Calculated properties

wurtzite GaN (space group P63mc), at 5 GPa by PBE => calculated E_g^dir 1.897 eV; vs expt.: GaN (wurtzite, P63mc) at ambient pressure: band gap = 3.51 eV (2 K)
stannite-type Cu₂HgGeS₄ by optB88-vdW (remark: doubtful: the gap is so narrow that the bands may be crossed or inverted) => calculated E_g^dir 0.048 eV; vs expt.: Cu2HgGeS4 (high-temperature orthorhombic, Pmn21): band gap = 1.6 eV
Cd₃SeTe₂ (space group P3m1) by PBE0@PBE => calculated E_g^dir 1.605 eV
ordered Si₀.₅Ge₀.₅ (space group C2/m) by GFN1-xTB (tight binding) => calculated E_g^dir 0.663 eV
Mg₆ZnO₇ (space group R3̄m), (112̄0) biaxial strain, ε = +1% by PBE => calculated E_g^dir 3.175 eV
HfSSe (space group P3m1) by GW (G0W0 from PBE) => calculated E_g^dir 2.403 eV
β-Cu₂HgI₄ (space group I4̄2m) by GFN1-xTB (tight binding) => calculated E_g^dir 2.874 eV; vs expt.: Cu2HgI4 (I-42m): band gap = 1.96 eV (film, optical measurement)
Cs2Pb2Cl3Br3 (space group P4mm) by HSE06@PBE => calculated E_g^dir 2.676 eV; vs expt.: CsPbBr1.5Cl1.5 (alloy, Pnma): band gap = 2.72 eV
MgZn₂O₃ (space group Imm2) by PBEsol => calculated E_g^dir 1.396 eV; vs expt.: MgZn2O3 (alloy, P63mc): band gap = 3.99 eV (film, optical transmission)
2H-SiC, (0001) biaxial strain, ε = -0.75% by PBEsol => calculated E_g^dir 3.956 eV; vs expt.: unstrained SiC (cubic, F-43m): smallest direct gap = 6.0 eV (300 K)
Sc₂Ge₂Te₅ (space group P3̄m1), (0001) biaxial strain, ε = -2.25% by r2SCAN+rVV10 => calculated E_g^dir 0.714 eV
rutile MgF2 (space group P42/mnm), -3.6% biaxial strain in the (001) plane by PBE+D3 => calculated E_g^dir 6.894 eV; vs expt.: unstrained MgF2 (P42/mnm): band gap = 12.4 eV (reflectance)
MgSO (space group R3m), (0001)-plane biaxial strain: +1.6%, cell clamped out of plane by HSE06 => calculated E_g^dir 0.742 eV
ordered Sc₀.₇₅Al₀.₂₅N (space group Cmmm) by PBE0 => calculated E_g^dir 1.938 eV
AlTaO₄ (space group Cmc2₁), cell parameters taken from ScTaO₄ by PBEsol => calculated E_g^dir 3.452 eV
Pb₃Ti₂SnO₉ (space group P4mm), (001)-plane biaxial strain: -2.4%, cell clamped out of plane by HSE06 => calculated E_g^dir 3.443 eV